* Hf2TiAlC4 (hafnium titanium aluminum carbide) [Pmmm, No. 47]: DFT (r2SCAN) electron-phonon mass enhancement parameter λ 0.580, average distance an electron travels between collisions at 300 K 6.166 nm
* Ba2MnTeO6 [Fm-3m]: vdW-DF2 (remark: not the ground state) lowest optical-branch frequency at the BZ center (negative for an imaginary mode) 89.97 1/cm
* YTa2Rh3 intermetallic [P4/mmm, No. 123]: hybrid DFT (HSE06) average volume per atom 18 A^3/atom
* Mg2ScTaO6 [R3]: DFT-PBEsol (remark: without LO-TO splitting) highest optical phonon frequency at Γ 777 1/cm
* Ag2CdGeSe4 [I-4, No. 82]: DFT (r2SCAN) average volume per atom 26 A^3/atom
* hexagonal close-packed Al, uniaxial strain ∥ [0001]: -1.6%: DFT (r2SCAN) (remark: without LO-TO splitting) highest optical phonon frequency at Γ 357 1/cm
* TiSi3O8 [Pmmm, No. 47]: hybrid DFT (HSE06) computed band gap 2.7 eV
* NiAl2 [Fm-3m]: EAM (force field) average volume per atom 17 A^3/atom
* half-Heusler MgPtSb [F-43m, No. 216]: DFT (r2SCAN) average volume per atom 21 A^3/atom
* W2Ru6Al3Ga intermetallic [I4mm, No. 107]: DFT (LDA) density of states within about 0.4 eV of the Fermi energy 0.550 states/eV per atom
* Li4SrSb2 [R-3m], +1.5% shear strain between [1-100] and [0001]: DFT-PBEsol lowest optical-branch frequency at the BZ center (negative for an imaginary mode) 64.94 1/cm
* Fr2BaPbF6 (francium barium lead fluoride) [R3, No. 146]: DFT-PBEsol (remark: doubtful) hole effective mass (harmonic mean over directions) 1.095 m_e
* HfSe3 (hafnium selenide) [P21/m, No. 11], uniaxial strain ∥ [010]: -1.5%: r2SCAN+D3(BJ) strain-induced change in total energy 2.387 meV atom⁻¹, uniaxial stress (tension positive) -2.143 GPa
* elpasolite Cs2NaInCl6: r2SCAN+D3(BJ) computed band gap 3.8 eV; vs expt.: optical gap 4.9 eV (powder, UV-vis absorption)
* La6AlInC2 (lanthanum aluminum indium carbide) [Fm-3m, No. 225]: hybrid DFT (HSE06) (remark: doubtful: the cell and its end members may not have kept one structure) energy relative to the composition-weighted average of La3AlC and La3InC in their Pm-3m forms 0.557 meV atom⁻¹
* MgSc2O4 (magnesium scandium oxide) [Imma, No. 74]: PET-OMAD-S (machine-learned potential) polycrystalline shear modulus in the Voigt-Reuss-Hill approximation 71.89 GPa, isotropic Young's modulus in the Voigt–Reuss–Hill (VRH) scheme 186.7 GPa, ν (Hill average) 0.298, polycrystalline longitudinal sound velocity 8.312 km s⁻¹, v_t (polycrystal) 4.457 km s⁻¹, Debye temperature from elastic constants 653.1 K
* CaGeAs2 [I-42d, No. 122]: DFT (r2SCAN) hole effective mass (harmonic mean over directions) 0.279 m_e
* elpasolite Cs2AgBiBr6, (001) biaxial strain, ε = +1.5%: DFT-PBEsol computed E_g^dir 2.211 eV; vs expt.: Cs2AgBiBr6 (Fm-3m): smallest direct gap 2.5 eV (film, optical absorption)
* TiIrSi (titanium iridium silicide) [P-62m, No. 189]: DFT (r2SCAN) electrical resistivity at 300 K 149 μΩ-cm
* CsZnSbBr4Cl2 [C2, No. 5]: r2SCAN+D3(BJ) (remark: doubtful) electron effective mass m* 1.26 m_e
* InGa5Sb3As3 [P3m1, No. 156]: DFT-PBEsol C44 25.63 GPa, ν (Hill average) 0.263, empirically estimated Vickers hardness 4.788 GPa, polycrystalline longitudinal sound velocity 4.235 km s⁻¹, v_t (polycrystal) 2.401 km s⁻¹, Debye temperature from elastic constants 266.6 K
* InPS3Se [P1, No. 1], uniaxial strain ∥ [001]: -1.5%: DFT (r2SCAN) a-axis lattice constant 5.809 angstrom, lattice parameter b 5.901 angstrom, c-axis length 6.009 angstrom, D_calc 3.440 g/cc, mean nearest-neighbour (NN) spacing 2.151 angstrom, minimum first-shell distance around S 2.046 angstrom
* Li4TeSeS4 [C2/m, No. 12]: WC (remark: doubtful: it includes the strain energy of another functional's geometry) E_form -0.7 eV atom⁻¹
* Na2SiSeO6 [R3, No. 146], +2.25% biaxial strain in (11-20), no Poisson relaxation: DFT-PBEsol lowest optical-branch frequency at the BZ center (negative for an imaginary mode) 177.6 1/cm, mean electronic dielectric constant ε_∞ 3.334, isotropically averaged refractive index n(λ → ∞) 1.826